tetragonal Li2CrF6 (P4_2/mnm, #136), (100) slab, 4.6-Å-thick slab | GGA-PBEsol | net spin moment: 0.22 μB per atom
Zr2CS MAX phase, N_S, 25% N substitution | rSCAN (remark: doubtful: the average over energy may be far from the value at the Fermi level itself, and can even change the other way) | density of states within about 0.4 eV of the Fermi energy: 0.223 states/eV per atom
triclinic TeSe5 (P1, #1), Vac_Se^{×} (site 2 of 5), periodic cell with 30 atoms | GGA-PBE (remark: doubtful) | average outward displacement of the defect's nearest neighbors: 0.334 angstrom | max. displacement of host atoms: 0.838 angstrom
orthorhombic TiW (Cmmm, #65), (010) slab, 11.3-Å-thick slab | GGA-PBE (remark: doubtful: it includes the strain energy of another functional's geometry) | γ_surf: 2.60 J/m^2
Cu3Au-type PdCu3 | GGA-PBE | ΔH_f: -0.10 eV/atom
orthorhombic BN (Fmm2, #42), two-dimensional crystal, 4 layers thick | revPBE | E_vac − E_VBM: 5.61 eV
rhombohedral SrCu4As2 (R-3m, #166), K_Sr, site fraction 1/4 | GGA-PBEsol | density of states within about 0.4 eV of the Fermi energy: 0.240 states/eV per atom
trigonal InSb (P3m1, #156) | GGA-PBEsol | a: 4.601 angstrom | c-axis length: 7.577 angstrom
CdZnTe2 (P3m1), (11-20) surface, 4.5 Å film | PBE+D3(BJ) (remark: doubtful: it includes the strain energy of another functional's geometry) | γ_surf: 0.38 J/m^2
cubic Fe (Fm-3m, #225), (001) slab, 13.6-Å-thick slab | GGA-PBEsol (remark: doubtful) | work function φ: 4.89 eV; vs lab value: Fe (Im-3m): work function 4.67 eV ((001) face)
monoclinic Cu2GeS3, (010) slab, 16.7-Å-thick slab | PW91 | E_vac − E_VBM: 5.13 eV
CoSBr (Pmmn), sheet, 2 layers | WC | density of states within about 0.2 eV of the Fermi energy: 0.362 states/eV per atom
trigonal Hf2ZrS6 (P-3m1, #164), As_S (site 1 of 3), site fraction 1/24 | vdW-DF-C09 (remark: doubtful: it includes the strain energy of another functional's geometry) | substitutional energy: 2.87 eV
tetragonal NiAl7 (I4/mmm, #139) | r²SCAN | density of states within about 0.4 eV of the Fermi energy: 0.325 states/eV per atom
HgZn3S4 (P-4m2), neutral Hg vacancy, under +1.2% of biaxial strain in the (001) plane (on the ordered crystal's own axes), 32-atom cell | r2SCAN+D4 (remark: doubtful: the moment doesn't fit the electron count, so bands are partly filled on this k-mesh) | total spin magnetic moment of the cell: 0.585 Bohr magnetons | maximum site-projected spin moment: 0.053 Bohr magnetons
tetragonal ordered Hf1.5Ti0.5CN (P4mm, #99), S_N (next to 2 Hf and 4 Ti), site fraction 1/8 | PET-MAD-S 1.6 (machine-learned potential) | substitutional energy: 1.26 eV